| Compound | Symmetry | System | experimental value | Theory | Remark | Result |
|---|---|---|---|---|---|---|
| In3N2As | Cm | - | - | DFT (PBEsol) | - | near-Fermi-level density of states (DOS, window half-width ≈ 0.4 eV) 0.093 states/eV per atom |
| AlZnSbTe | R3m, no. 160 | - | - | DFT-LDA | doubtful: it includes the strain energy of another functional's geometry | E_f -0.25 eV atom⁻¹ |
| Mg2CsKAs2 | P4mm, no. 99 | - | - | DFT (PBEsol) | - | mean atomic volume 28.8 Å³/atom |
| AlGaIn2As4 | P-4m2, no. 115 | at the lattice parameters of In2GaAlSb4 | - | r²SCAN0 | - | calculated bandgap 0.66 eV |
| ScAg2BSe4 | I-4, no. 82 | - | - | AM05 | - | mean atomic volume 22.7 Å³/atom |
| CdAt2 | R-3m, no. 166 | 0.5 GPa | - | rVV10 | - | calculated minimum vertical band gap 1.107 eV |
| SnPb2STe2 | P3m1, no. 156 | +1.6% biaxial strain parallel to (0001) | - | r2SCAN meta-GGA | - | a-axis lattice constant 4.519 Å; c 10.78 Å; ρ_calc 7.147 g cm⁻³; nearest-neighbor distance averaged over all atoms 3.082 Å; shortest Te nearest-neighbour distance 3.126 Å; out-of-plane strain ε_⊥ for the (0001) orientation -1.865 % |
| Zr3SSeTe4 | P3m1 | -2% biaxial strain in the (0001) plane | - | DFT-LDA | - | near-Fermi-level density of states (DOS, window half-width ≈ 0.2 eV) 0.348 states/eV per atom; ΔE vs. the undeformed cell 7.455 meV per atom; mean in-plane stress σ_∥ (positive = tensile) -2.137 GPa |
| LuNaCs2I6 | Fm-3m, no. 225 | - | - | DFT (PBEsol) | - | electron band mass 0.83 mₑ |
| CdAl3N | Pm-3m | - | - | r2SCAN meta-GGA | doubtful: the cell is unstable against strain in DFT | elastic constant C11 90.79 GPa; elastic constant C12 101.5 GPa; elastic constant C44 -48.64 GPa |
| MgZr4Zn | P4/mmm | - | - | PET-OMat-S (machine-learned potential) | doubtful: it relaxed to a cell whose proportions differ from the given one's by over 8% | mean atomic volume 21.9 Å³/atom |
| CuIr2W | I4/mmm, no. 139 | - | - | DFT (PBEsol) | - | ρ(300 K) 10.2 micro-ohm cm |
| SnIn2Si3O11 | P1, no. 1 | - | - | SevenNet-l3i5+D3(BJ) (machine-learned potential) | - | mean atomic volume 14.4 Å³/atom |
| Zn3Pt2La | P6/mmm, no. 191 | - | - | r2SCAN meta-GGA | - | ρ(300 K) 12.8 micro-ohm cm |
| TeO3 | R-3c | +1% uniaxial strain along [0001] | unstrained TeO3 (R-3c): volume 11.35 Å³/atom (diffraction) | OFR2 | - | mean atomic volume 11.6 Å³/atom |
| Sn3S2Se4 | P-3m1, no. 164 | - | - | LAK | - | calculated bandgap 1.17 eV |